Calculated properties

| crystal | symmetry | system | functional | result | measured |
|---|---|---|---|---|---|
| strontium zirconium titanium oxide Sr<sub>2</sub>ZrTiO<sub>6</sub> | I4/m, tetragonal | +5.4% shear strain between [100] and [001] | CHGNet 0.3.0 (machine-learned potential) | energy relative to the unstrained cell 7.250 meV/atom; shear stress 3.302 GPa | - |
| wurtzite copper monochloride | - | -1% biaxial strain in the (0001) plane | DFT-PBE | volume 20.0 Å³ per atom | unstrained CuCl (P63mc): volume 21.25 Å³/atom (diffraction) |